Calculated properties

crystal & symmetry & functional & atomic volume [Å3/atom] & experiment \\
\hline
O2 Si1 & P6222, No. 180 & DFT (r2SCAN) & 14 & volume = 13.23 Å³/atom (diffraction) \\